{"formula": "chromatite (calcium chromate)", "xc": "GGA-PBE", "cell volume per atom [Å^3/atom]": 14, "measured": "volume = 13.89 Å³/atom (diffraction)"}
{"formula": "Li4NH", "sg": "I41/a", "case": "(110) surface, 8.5 Å film", "xc": "PBE+D2", "remark": "doubtful: it includes the strain energy of another functional's geometry", "surface energy σ [J m-2]": 1.1}